Computed values

When Bi3O4I in P4/mmm is calculated with AM05, the calculated smallest valence-to-conduction band gap at the same k-point is 1.844 eV.

We ran GGA-PBEsol on Ba2Lu2O5 (barium lutetium oxide) in C2/m and found that its formation enthalpy is -3.15 eV per atom.

When TiIr4Ge3 in I4/mmm is calculated with HSE (remark: without LO-TO splitting), the maximum zone-center phonon frequency (no LO-TO splitting) is 270 1/cm.

We ran LDA+SOC on intermetallic Y2FeAu in P4/mmm (remark: doubtful) and found that its total magnetic moment per atom is 0.00 Bohr magnetons per atom.

We ran LDA on stannous chloride (SnCl2) in Fm-3m and found that its calculated VBM–CBM gap is 2.31 eV. Experiment gives SnCl2 (Pnma) a band gap of 3.9 eV (300 K, diffuse reflectance).

When CF2OS in P21/c ((010) in-plane biaxial strain of -2.25%) is calculated with SCAN+rVV10, the calculated smallest valence-to-conduction band gap at the same k-point is 3.765 eV.

When SrCuSeF in P4/nmm is calculated with GW (G0W0@r2SCAN), the calculated smallest valence-to-conduction band gap at the same k-point is 2.429 eV. In the lab, SrCuSeF (P4/nmm) shows a band gap of 2.8 eV (film, UV-vis-NIR optical transmission).

We ran LAK on LaHfSbO6 in P312 and found that its formation enthalpy is -3.13 eV per atom.